Computed values

At the DFT-PBEsol level, CdSn2O3 (C2/m) shows a harmonic average of the effective mass of holes over crystal directions of 1.302 m0. At the DFT-PBEsol level, Si3C (P3m1) shows a volume of 14.5 Å³ per atom. According to DFT-PBE, Cs2Au2Zr2PN3 (Fmm2) has a volume of 27.8 Å³ per atom. At the EAM (force field) level, fcc Pt shows a compression modulus of 280 GPa. As measured, it has a bulk modulus of 278 GPa (compressibility). According to DFT-PBEsol, TiO2(B) (C2/m) (+0.8% biaxial strain in the (001) plane) has a lattice constant a of 12.26 angstrom, a b of 3.763 angstrom, a unit-cell edge length c of 6.501 angstrom, a density of 3.701 g/cm^3, an average nearest-neighbor distance of 1.857 angstrom and a shortest center-to-vertex distance in the Ti coordination polyhedron of 1.765 angstrom. In the lab, TiO2 (C2/m) shows a = 12.197, b = 3.754, c = 6.535 Å (on the paper's own axes). In the lab, unstrained TiO2 (TiO2(B), monoclinic, C2/m) shows a density of 3.73 g/cm³. At the DFT-PBE level, Cu6InSn (P4/mmm) (on the lattice of Ag6InSn) (remark: doubtful) shows a density of states within about 0.2 eV of the Fermi energy of 0.413 states/eV per atom. At the SCAN level, Na2BiSbO6 (R3) (+1% biaxial strain in the (0001) plane) shows a m_e* of 0.44 m0. According to DFT (LDA), ordered Si0.5Ge0.5O2 (Cmmm) (+1.5% uniaxial strain along [001]) has a calculated bandgap energy of 2.47 eV. According to DFT-PBEsol, In4AsN3 (P-43m) has a softest optical mode frequency at q = 0 (negative if unstable) of 81.22 cm^-1. At the PBE+U level, MnBPO5 (P3121) shows a net magnetic moment μ of 0.21 μ_B/atom. According to DFT (LDA), a free-standing 2D crystal of ZrSnSe4 has a work function of 6.01 eV. According to B3LYP, Ba2ZrSnO6 (Fm-3m) has a calculated bandgap energy of 6.20 eV. As measured, BaZr0.5Sn0.5O3 (alloy, Pm-3m) has a band gap of 4.2 eV (UV-vis diffuse reflectance at room temperature). At the DFT-PBEsol level, ordered Ta0.5Nb0.5C (Pmm2) shows a heat of formation of -0.23 eV atom⁻¹. At the HSE06+D3(BJ) level, 1T-SnSe2 (P-3m1) (-1% biaxial strain in the (0001) plane) shows a calculated min. direct gap of 1.843 eV. As measured, unstrained SnSe2 (CdI2 type, P-3m1) has a smallest direct gap of 1.62 eV (single crystal, 300 K, forbidden direct transitions, optical absorption edge). At the DFT-PBE level, InGaBSb3 (Cm) shows a density of 5.638 g/cm^3, an average nearest-neighbor distance of 2.519 angstrom, a lattice constant a of 22.84 angstrom, a b of 4.197 angstrom, a unit-cell edge length c of 6.890 angstrom and a β angle of the conventional unit cell of 90.12 °. At the DFT-PBE level, FeCo3PtNi3 (P4mm) (+1% uniaxial strain along [001]) shows a mean strain normal to the load axis of -0.351 %.